Compound & Space group & Case & Method & Remark & Result & experimental value \\
\hline
half-Heusler TaRuSb & - & neutral interstitial Ta, 24-atom host supercell, chemical potentials taken from the elemental phases & RPBE & doubtful: it includes the strain energy of another functional's geometry & formation energy 3.30 eV & - \\
SrAg2 intermetallic & Imma & (110) slab, film thickness 10.3 Å & AM05 & - & WF 2.65 eV & - \\
Ni2CuSn & Ama2 & (100) surface, 8.5 Å film & PBE & - & D(E) averaged from about 0.2 eV below to about 0.2 eV above E_F 0.670 states/eV per atom & - \\
tantalum tungsten silicide (Ta2WSi6) & C222 & (001) slab, film thickness 19.6 Å & PBEsol & - & mean nearest-neighbor separation 2.547 Å; geometric slab thickness excluding atomic radii 17.51 Å; min. internuclear distance 2.511 Å & - \\
orthorhombic SnSe & Pnma & nanosheet, 1-layer & r2SCAN & - & electron affinity χ 3.28 eV & SnSe (orthorhombic (GeS-type, Pnma)): electron affinity = 4.03 eV ((100) face, photoemission plus optical absorption) \\
InN & F-43m & - & optB88-vdW & - & bulk modulus 110 GPa & InN (wurtzite, P63mc): bulk modulus = 140 GPa (X-ray) \\
B3 AlSb & - & (110) slab, film thickness 8.7 Å & HSE06@PBE & - & calculated smallest direct gap 1.897 eV & bulk AlSb (F-43m): smallest direct gap = 2.3 eV (300 K) \\
TiCoCuAl intermetallic & P4mm & - & RPBE & - & cell volume per atom 13.5 Å³ per atom & - \\
gallium oxide (Ga2O3) & R-3 & (11-20) slab, film thickness 7.6 Å & RPBE & - & ionisation energy 7.55 eV & - \\
lithium silver nitride (Li7Ag2N3) & R-3m & - & PET-MAD-S 1.6 (machine-learned potential) & - & cell volume per atom 11.6 Å³ per atom & - \\
AcH2 & Fm-3m & neutral H vacancy, 48-atom cell & r2SCAN & - & D(E) averaged from about 0.4 eV below to about 0.4 eV above E_F 0.311 states/eV per atom & - \\
Hf2Ni2Al intermetallic & P4/mbm & - & PBE & - & ρ 10.35 g/cm3; mean nearest-neighbor separation 2.594 Å; unit-cell parameter a 6.984 Å; lattice parameter c 3.299 Å; average distance from Al to its 14 nearest neighbors 3.012 Å & - \\
Pt2Se3Te & - & neutral Te-on-Pt antisite (next to 3 Se and 3 Te) in a sheet, 24-atom cell, from the pure elements & PET-OMAD-S (machine-learned potential) & - & formation energy 1.40 eV & - \\
nickel germanide (NiGe) & - & film, in (001) orientation,, approximately 9 Å thick & PBE & - & WF 4.49 eV & - \\
MgCdZn2O4 & R3m & N substituting for O (next to 4 Zn), under +0.75% of biaxial strain in the (0001) plane (on the ordered crystal's own axes), 6.25% N & PBE & - & unit-cell parameter a 3.364 Å; lattice parameter c 33.03 Å; average distance from the dopant site to its 4 nearest neighbors 1.988 Å; lattice volume change on a per-atom basis -0.114 % & - \\
CdCl2-type NiCl2 & - & nanosheet, 2L & rev-vdW-DF2 & - & net spin moment 0.67 μB/atom & - \\
ordered PtTe1.75S0.25 & P3 & substitutional Bi impurity at the Te site (site 2 of 3), substitution level 1/21 & rVV10 & - & D(E) averaged from about 0.4 eV below to about 0.4 eV above E_F 0.387 states/eV per atom & - \\
NbGe2 & P6222 & - & PBE+rVV10L & - & D(E) averaged from about 0.4 eV below to about 0.4 eV above E_F 0.369 states/eV per atom & - \\
lautite (CuAsS) & - & (100) slab, film thickness 5.7 Å & r2SCAN & - & calculated E_gap 0.34 eV & - \\
FeSi2 & Fm-3m & (111) surface, 15.6 Å film & WC & - & calculated E_gap 0.00 eV & bulk FeSi2 (beta (orthorhombic), Cmce): band gap = 0.81 eV (single crystal, 70 K, optical transmission) \\
In2SeS & Pmn21 & (100) surface, 8.2 Å film & HSE06@PBE & - & electron affinity χ 4.23 eV & - \\
indium gallium aluminum nitride (In2GaAlN4) & Pm & substitutional C impurity at the N site (site 4 of 4), substitution level 1/16 & PBE & - & unit-cell parameter a 5.493 Å; cell parameter along the b axis 3.357 Å; lattice parameter c 5.864 Å; average distance from the dopant site to its 4 nearest neighbors 2.101 Å; lattice volume change on a per-atom basis 0.622 % & - \\
H1 In1 O2 & Pmn21 & (100) slab, film thickness 13.3 Å & PBE+D4 & doubtful: it includes the strain energy of another functional's geometry & E_surf 1.36 J/m² & - \\
LaPd2Zn intermetallic & P63/mmc & (10-10) slab, film thickness 11.4 Å & PBEsol & - & mean nearest-neighbor separation 2.668 Å; geometric slab thickness excluding atomic radii 9.797 Å; min. internuclear distance 2.561 Å & - \\
C2 Nb1 Si1 Ta2 & I4mm & (110) slab, film thickness 6.6 Å & r2SCAN+rVV10 & - & WF 4.45 eV & - \\
platinum zinc oxide (Pt3ZnO6) & Cmmm & - & r2SCAN & - & unit-cell parameter a 7.125 Å; cell parameter along the b axis 9.959 Å; lattice parameter c 3.183 Å & - \\
barium strontium silicide (Ba2SrSi6) & C2/m & (010) slab, film thickness 8.0 Å & r2SCAN+D4+SOC & - & D(E) averaged from about 0.2 eV below to about 0.2 eV above E_F 0.288 states/eV per atom & - \\
CoPd & - & (100) film, about 8 Å thick ({110} on the underlying cubic axes), with Ni for the outermost Pd & PBEsol & - & D(E) averaged from about 0.2 eV below to about 0.2 eV above E_F 1.250 states/eV per atom; spin polarization near the Fermi level -75.78 %; maximum spin magnetic moment on a single atom 1.998 μ_B & - \\
cubic ZnTe & - & (110) slab, film thickness 4.4 Å & PBEsol & - & electron affinity χ 2.99 eV & ZnTe (F-43m): electron affinity = 3.53 eV \\
ZrTiS3Se & P3m1 & Sb substituting for Zr, 1 in 4 & r2SCAN+D3(BJ) & - & energy of substitution 5.17 eV & - \\
C2 Ge2 Si3 Sn1 & Cm & - & LDA & doubtful: it includes the strain energy of another functional's geometry & mixing energy relative to SnSi3Ge4 and SnSi3C4 in the Cm structure 39.08 meV per atom & - \\
vacancy-ordered double perovskite Cs2PtBr6 & Fm-3m & (110) surface, 11.7 Å film & r2SCAN & - & electron affinity χ 5.03 eV & - \\